Simulation summary

tetragonal MnCoPd3Ni3 (space group P-4m2, no. 115), +1% biaxial strain in the (001) plane
functional: PBEsol
lattice parameter along the a axis: 3.691 Å
lattice parameter c: 7.341 Å
density: 10.12 g/cm³
mean nearest-neighbor separation: 2.584 Å
d_min(Ni–first shell): 2.569 Å
maximum first-shell Ni–neighbour separation r_max: 2.618 Å

tetragonal zirconium monosulfide (space group P4/nmm, no. 129), -0.75% biaxial strain in the (001) plane
functional: rev-vdW-DF2
mean density of states in a window of roughly ±0.2 eV centred on EF: 0.681 states/eV per atom
E(ε) − E(0): 2.026 meV/atom
average in-plane normal stress (+ tensile, − compressive): -2.336 GPa

monoclinic palladium diphosphide (space group C2/c, no. 15)
functional: PBEsol
mean atomic volume: 16.5 A^3/atom

hexagonal NbMoN2Br2 (space group P-6m2, no. 187)
functional: PBE+D3(BJ)
density: 6.727 g/cm³
mean nearest-neighbor separation: 2.370 Å
lattice parameter along the a axis: 3.143 Å
lattice parameter c: 10.87 Å
average of the 3 shortest interatomic distances from the Br site: 2.622 Å

Fe6Co (space group C2/m), -0.5% uniaxial strain along [001]
functional: PET-OMat-S (machine-learned potential)
mean atomic volume: 11.4 A^3/atom

HfVSe2Te2, sheet, on the lattice of HfTaSe2Te2
functional: PBE
total magnetic moment per atom: 0.23 Bohr magnetons per atom

rhombohedral B6N5P (space group R3, no. 146)
functional: GLLB-SC
me*: 0.43 m_0

monoclinic InSc3O6 (space group Cm, no. 8)
functional: SevenNet-l3i5 (machine-learned potential)
Hill shear modulus: 46.82 GPa
VRH Young's modulus: 126.6 GPa
νH: 0.352
longitudinal wave speed cL in a polycrystal: 6.747 km s⁻¹
S-wave velocity of the polycrystalline material: 3.223 km s⁻¹
θD from the mean sound velocity: 462.1 K

GeBi2Te4, sheet, +0.5% biaxial strain in its plane
functional: HSE06
remark: doubtful
ionization potential: 4.81 eV

Ge2ZrSnO6 (space group Amm2)
functional: HSE06@PBE
calculated Eg: 2.71 eV

monoclinic GeSiN2O (space group P2_1, no. 4), +0.75% biaxial strain in the (100) plane
functional: PBE
me*: 0.42 m_0

HfTiMoS6, sheet
functional: HSE06
largest local magnetic moment (spin contribution): 1.802 μ_B

W2MoReSe8 (space group Pm), +2.4% uniaxial strain along [100], other dimensions held
functional: PBE+D3(BJ)
mean density of states in a window of roughly ±0.4 eV centred on EF: 0.321 states/eV per atom
E(ε) − E(0): 7.001 meV/atom
longitudinal stress in uniaxial tension (+) or compression (−): 4.629 GPa

cubic AgPbLaTeO6 (space group F-43m, no. 216)
functional: HSE06@PBE
calculated Eg: 2.64 eV

Li2AsPS6 (space group Cm), +3% biaxial strain in the (100) plane
functional: r2SCAN
remark: doubtful
hole conductivity effective mass (directional harmonic mean): 1.099 m_0

β-Sn (space group I41/amd), at 3 GPa
functional: PBEsol
mean density of states in a window of roughly ±0.2 eV centred on EF: 0.440 states/eV per atom
mean Fermi velocity ⟨vF⟩: 13.38 10⁵ m/s
isotropically averaged Drude plasma energy: 9.441 eV
unscreened plasma energy in the basal plane: 9.688 eV
free-carrier plasma energy in the c direction: 8.924 eV
⟨ρλ⟩ (orientational average): 7.998 10⁻¹⁶ Ω m²

MoSeTe, sheet
functional: PBE
ionization potential: 5.02 eV

orthorhombic Ag2Na2Cl3Br (space group Pmm2, no. 25), +2.4% biaxial strain in the (001) plane
functional: PBE
E(ε) − E(0): 3.248 meV/atom
average in-plane normal stress (+ tensile, − compressive): 1.015 GPa

CdZnSe2 (space group P3m1), +0.5% biaxial strain in the (0001) plane
functional: B3PW91
calculated minimum direct band gap: 1.917 eV
measured: unstrained CdZnSe2 (alloy, F-43m): band gap 2.1 eV (experimental value quoted from Adachi's 2009 compilation)

orthorhombic PdAuSn8 (space group C222, no. 21)
functional: r2SCAN
lattice parameter along the a axis: 6.499 Å
cell length b: 11.69 Å
lattice parameter c: 6.535 Å
density: 8.384 g/cm³
mean nearest-neighbor separation: 2.816 Å
d_min(Pd–first shell): 2.802 Å

Sb2SeTe2, sheet
functional: r2SCAN
electron affinity χ: 4.33 eV

Pd8PI (space group P-4), +2% uniaxial strain along [110]
functional: r2SCAN
mean density of states in a window of roughly ±0.2 eV centred on EF: 0.457 states/eV per atom

tetragonal CaPbZr2O6 (space group P4mm, no. 99)
functional: LAK
remark: doubtful: it includes the strain energy of another functional's geometry
total energy with respect to the P4/mmm structure: -47.81 meV/atom

orthorhombic W3Re (space group Immm, no. 71)
functional: PBEsol
calculated Eg: 0.00 eV
measured: W3Re (A15, Pm-3n): band gap 0 eV (a metal, no gap)

monoclinic Fe2CoPdNi4 (space group C2/m, no. 12), -0.75% uniaxial strain along [010]
functional: PBE
maximum first-shell Pd–neighbour separation r_max: 2.567 Å
mean transverse strain ε_trans: 0.289 %

rutile nickel fluoride, -1.6% biaxial strain in the (001) plane
functional: PET-OMat-S (machine-learned potential)
E(ε) − E(0): 3.245 meV/atom
average in-plane normal stress (+ tensile, − compressive): -2.858 GPa

rhombohedral gallium(II) sulfide (space group R-3m, no. 166), +2.4% biaxial strain in the (0001) plane
functional: r2SCANh
calculated Eg: 1.78 eV
measured: GaS (3-layer polytype, R-3m): band gap 2.55 eV (film, room-temperature photoluminescence)

orthorhombic PbHg4Se5 (space group Imm2, no. 44)
functional: MACE-MPA-0 (machine-learned potential)
mean atomic volume: 32.9 A^3/atom

rhombohedral ordered HgSe0.5Te0.5 (space group R3m, no. 160), at 1.5 GPa
functional: PBE+D3
remark: without LO-TO splitting
ω_max(Γ): 170 cm⁻¹

fluorite-type platinum dialuminide (space group Fm-3m, no. 225)
functional: PET-OMat-S (machine-learned potential)
Hill shear modulus: 20.01 GPa
VRH Young's modulus: 57.13 GPa
stiffness matrix element C11: 151.0 GPa
stiffness matrix element C12: 122.6 GPa
stiffness matrix element C44: 25.22 GPa
νH: 0.428

monoclinic Nb3WPd4Si4 (space group Pm, no. 6)
functional: MACE-MPA-0 (machine-learned potential)
Hill shear modulus: 79.85 GPa
VRH Young's modulus: 213.5 GPa
νH: 0.337
longitudinal wave speed cL in a polycrystal: 5.861 km s⁻¹
S-wave velocity of the polycrystalline material: 2.908 km s⁻¹
θD from the mean sound velocity: 397.0 K

monoclinic SnSi5C6 (space group C2, no. 5)
functional: SevenNet-0 (machine-learned potential)
θD from the mean sound velocity: 771.2 K